According to DFT-PBEsol, La3Tl3S3TeSe2 [Cm] (shear strain of +1.8% between the [100] and [010] directions) (remark: without LO-TO splitting) has an ω_max(Γ) of 224 cm^-1.

At the DFT-PBEsol level, Si4SeS5O2 [P1] shows a static dielectric constant of 7.2.

At the MEAM (force field) level, MoPt2 [Immm] (uniaxial strain ε = -3% along [010]) (remark: without LO-TO splitting) shows an ω_max(Γ) of 224 cm^-1.

According to DFT-HSE06, In2CuAu [Amm2] has a minimum optical phonon frequency ω_min at the Γ point (imaginary modes negative) of 47.79 cm^-1.

At the DFT-PBEsol level, CoPtF6 [R-3] (pressurized to 3 GPa) shows a volume per atom of 11.6 Å^3/atom. As measured, CoPtF6 (R-3) at ambient pressure has a volume of 12.46 Å³/atom (diffraction).

According to r²SCAN+D4, Ba2N2H [C2/c] (remark: doubtful: it includes the strain energy of another functional's geometry) has an E_f of -0.76 eV atom⁻¹.

According to PET-OMat-S (machine-learned potential), NbZn2Ga [P4/mmm] has an E_f of -0.25 eV atom⁻¹.

At the DFT (LDA) level, Sc3Co2Ga [P4/mmm] shows a calculated bandgap of 0.00 eV.

At the DFT-r2SCAN level, InGeSb [P63mc] shows a volume per atom of 26.6 Å^3/atom.

At the PET-OMAD-S (machine-learned potential) level, GaAl2N3 [I4/mmm] (+1.6% equibiaxial strain in (001)) shows an E(ε) − E(0) of 5.386 meV/atom and a half-trace of the in-plane stress tensor (compression negative) of 5.978 GPa.

According to rev-vdW-DF2, HfZr4 [I4/m] (remark: doubtful: it includes the strain energy of another functional's geometry) has an E_f of 0.03 eV atom⁻¹.

At the DFT-HSE06 level, RbLiTe [P-6m2] shows a calculated smallest direct gap of 2.944 eV and a reciprocal of the direction-averaged inverse hole effective mass of 0.756 m₀.

At the r²SCAN+D3(BJ) level, K4BeAs2 [R-3m] (remark: doubtful: it includes the strain energy of another functional's geometry) shows an E_f of -0.56 eV atom⁻¹.

At the DFT-PBEsol level, MnGa [Cmcm] shows an electronic density of states near the Fermi level (within about 0.2 eV) of 0.543 states/eV per atom, a mean Fermi speed of 3.598 10⁵ m/s, a spin polarization near the Fermi level of -7.38 % and a maximum local spin moment of 2.530 Bohr magnetons.

According to DFT-PBEsol, Ca4O3S [I-42m] (pressurized to 12 GPa) has a volume per atom of 15.2 Å^3/atom.

At the LDA+SOC level, ordered Cd0.75Zn0.25Te [P-4m2] shows a calculated bandgap of 0.20 eV.